MnCuTi2O6 (space group R3) by PET-OMat-S (machine-learned potential) -> volume 11 Å³/atom
Pb3ZrNb2O9 (space group Cmmm), +1.6% biaxial strain in the (001) plane by DFT (PBEsol) -> volume 14 Å³/atom
tetragonal MgSnO2 (space group P4mm), at a pressure of 2 GPa by PET-MAD-S 1.6+D3(BJ) (machine-learned potential) -> volume 16 Å³/atom
trigonal Ge2Ga2Te5 (space group P-3m1) by rev-vdW-DF2 -> volume 27 Å³/atom
TiSb (space group P63/mmc), started as wurtzite by PET-OMAD-S (machine-learned potential) -> volume 26 Å³/atom; vs experiment: volume 22.91 Å³/atom (diffraction)
Ge3N4 (space group I-43d), at 15 GPa by PET-OMat-S (machine-learned potential) -> volume 11 Å³/atom
GaAs, (001)-plane biaxial strain: -1.6% by Tersoff (force field) -> volume 22 Å³/atom; vs experiment: unstrained GaAs (F-43m): volume 22.59 Å³/atom (diffraction)
TaWCo6 (space group P-6m2), spins ferromagnetic by DFT (PBEsol) (remark: doubtful) -> volume 11 Å³/atom
tetragonal NdAu2Sn2 (space group I4/mmm) by DFT (PBEsol) -> volume 24 Å³/atom
rutile GeO2 by DFT (PBE) -> volume 10 Å³/atom; vs experiment: volume 9.23 Å³/atom (diffraction)
WMoN2 (space group P3m1), +0.5% uniaxial strain along [11-20] by PET-OMAD-S (machine-learned potential) -> volume 12 Å³/atom
orthorhombic HfSnO4 (space group Cmmm), uniaxially strained by -1% along [010] by DFT (PBEsol) -> volume 12 Å³/atom
tetragonal In2NAs (space group I-42d) by DFT (PBEsol) -> volume 21 Å³/atom
rhombohedral Gd2SeO (space group R-3m) by DFT (PBEsol) -> volume 19 Å³/atom
tetragonal W3MoO12 (space group P4), (001)-plane biaxial strain: -3% by r2SCAN+rVV10 -> volume 13 Å³/atom
cubic PdNiAuZn (space group F-43m) by DFT (PBE) -> volume 14 Å³/atom
monoclinic ZrTi3Si3Ge (space group Pm), (001)-plane biaxial strain: -4.5% by DFT (PBEsol) -> volume 15 Å³/atom
orthorhombic Zn3PBi (space group Pmm2) by WC -> volume 22 Å³/atom
orthorhombic SnGeC14 (space group Amm2) by GFN1-xTB (tight binding) -> volume 7 Å³/atom
MnP-type NiSi (space group Pnma) by SevenNet-0 (machine-learned potential) -> volume 12 Å³/atom; vs experiment: volume 12.10 Å³/atom (diffraction)
La3GdPt4Bi4 (space group P-43m), -0.75% uniaxial strain along [001] by MACE-MPA-0 (machine-learned potential) -> volume 27 Å³/atom
orthorhombic ZrTaGe2 (space group Pmm2), at a pressure of 2.5 GPa by MS2 -> volume 17 Å³/atom
trigonal CoCuIn (space group P3m1), (0001)-plane biaxial strain: +0.5% by MACE-MPA-0 (machine-learned potential) -> volume 14 Å³/atom
ZnSnO3 (space group R32), started as R3 by SevenNet-l3i5 (machine-learned potential) -> volume 12 Å³/atom